We ran EAM (force field) on TaCo in No. 221 (-2% (001) biaxial strain) (remark: not the ground state) and found that its average volume per atom is 14.2 A^3/atom. We ran PET-OMat-S (machine-learned potential) on Bi3RuTi2O9 in No. 12 and found that its average volume per atom is 13.0 A^3/atom. We ran GGA-PBEsol on Cu2CrGeSe4 in I-42m (+1.5% biaxial strain in the (001) plane) and found that its average volume per atom is 21.8 A^3/atom. When Hg2Pb3SnS6 in No. 156 is calculated with MS1, the average volume per atom is 24.4 A^3/atom. We ran r²SCAN on HfTi5Fe4Cu2 in No. 139 and found that its average volume per atom is 13.7 A^3/atom. When Lu2Co3NiSi4 in No. 21 is calculated with GGA-PBEsol, the average volume per atom is 13.8 A^3/atom. When C6H4ClN3 in No. 2 (pressurized to 1.5 GPa) is calculated with rVV10, the average volume per atom is 9.7 A^3/atom. Experimentally, C6H4ClN3 (P-1) at ambient pressure has a volume of 10.63 Å³/atom (100 K, diffraction). We ran SevenNet-l3i5 (machine-learned potential) on Cu2SnS3 in Immm and found that its average volume per atom is 17.0 A^3/atom. In experiments on Cu2SnS3 (Cc), the volume is 20.11 Å³/atom (diffraction).